Crystal	Symmetry	System	measured	Theory	Remark	Result
GdRu2	P63/mmc	-	saturation moment per atom 2.12 μB (C14)	HSEsol	-	net moment 2.1 μB per atom
scheelite-type calcium molybdenum oxide	-	-	band gap 3.87 eV (powder, optical band gap)	HSE	-	calculated least direct gap 5.07 eV
Cs2SO4	Pnma	-	-	HSE	-	calculated least direct gap 6.86 eV
gamma-nickel(II) orthosilicate	-	-	-	revPBE	in its own antiferromagnetic order	net moment 0.0 μB per atom
rhombohedral bismuth iodide	-	structure relaxed with r2SCAN+rVV10	band gap 1.67 eV	G0W0 and the Bethe-Salpeter equation, for the lowest exciton, which may be dark or indirect	-	calculated optical gap 3.33 eV
TlTaS3	Pnma	on the r2SCAN structure	optical gap 0.78 eV (at an unstated temperature)	CAM-B3LYP	-	calculated band gap 3.6 eV
CsCl-type ScRh	-	-	a = 3.206 Å (experimental lattice constant quoted from earlier work)	r²SCAN	-	lattice constant a 3.213 Å
olivine lithium nickel phosphate	-	-	-	HSE06+D3	D3 may have made this false; in its own antiferromagnetic order	net moment 0.0 μB per atom
CuFeSe2 (copper iron diselenide)	P-42m	-	-	BEEF-vdW	-	calculated least direct gap 0.48 eV
SrBi2O6	P-31m	-	a = 5.541, c = 5.34 Å (diffraction)	MS2	-	lattice constant a 5.567 Å; lattice constant c 5.383 Å
CdIn2S4 (cadmium thioindate)	Fd-3m	-	-	revPBE+D3	-	energy of formation -0.7 eV per atom
BaSm2ZnO5	Pnma	-	-	LDA	-	energy of formation -3.1 eV per atom